Computed values

Sn5Si3Ge2 [Cm] by DFT (PBEsol) => calculated band gap 0.0 eV
WRu8 [I4/mmm], +1.5% shear strain between [001] and [110] by r2SCAN+D3(BJ)+SOC => calculated band gap 0.0 eV
rhombohedral LiO6ScZr2 [R3] by vdW-DF => calculated band gap 4.3 eV
orthorhombic IrPtW2 [Pmmm] by DFT (LDA) => calculated band gap 0.0 eV
monoclinic KLiPRb [P21/m] by LAK => calculated band gap 1.5 eV
orthorhombic Se [C2221], +1% uniaxial strain parallel to [100] by GW (G0W0 from PBE) => calculated band gap 1.5 eV [lab value: unstrained Se (P3121): band gap 1.8 eV (0 K)]
α-Zn3P2 [P42/nmc], -3% biaxial strain in the (001) plane by revPBE0 => calculated band gap 1.7 eV [lab value: unstrained Zn3P2 (P42/nmc): band gap 1.5 eV]
tetragonal CO2 [P42/mnm], at 1 gigapascals by evGW0@PBEsol => calculated band gap 10.8 eV
AgBi3S5 [C2/m] by hybrid DFT (HSE06) => calculated band gap 1.1 eV [lab value: band gap 0.6 eV (polycrystal, 295 K, diffuse reflectance absorption edge)]
tetragonal MgPd5Sn [P4/mmm] by HISS => calculated band gap 0.0 eV
monoclinic S [P21/c], under biaxial strain of -2.4% in the (100) plane by HSE03 => calculated band gap 3.0 eV [lab value: unstrained S (orthorhombic, Fddd): band gap 2.6 eV]
monoclinic O6SnV2 [C2/c] by hybrid DFT (HSE06) => calculated band gap 0.9 eV